First-principles data

Within r2SCAN, Rh₆Sb₄Y (P6̄m2) is found to have a rigidity modulus of 49 GPa and a Young's modulus of 135 GPa. Within r2SCAN, the (201) facet of C₄HfTi₃ (Cmmm) is found to have a *CO adsorption energy ΔE from r2SCAN of -1.55 eV. BePo₃₁Tb₃₂ (Pm3̄m) was studied in r2SCAN+rVV10 (remark: 4f levels left out), where its theoretical energy band gap equals 0.0 eV. rock-salt ScSe (Fm-3m) was studied in r2SCAN, where its ΔE_f equals -1.8 eV/atom. Within r2SCAN, AlHf₃ (Cmcm) is found to have a ΔE_f of -0.2 eV/atom. The (001) facet of AgGaHg₂Se₄ (I4̄2m) was studied in r2SCAN, where its E_surf equals 0.1 J m⁻². Ca2SiO4 (Fd-3m) was studied in r2SCAN, where its volume per atom equals 12 A^3/atom. In the lab, Ca2SiO4 (P21/c) shows a volume of 12.32 Å³/atom (diffraction). Within r2SCAN, the (1-11) surface of Cu2Te2Se (P-1) is found to have an E_surf of 0.2 J m⁻².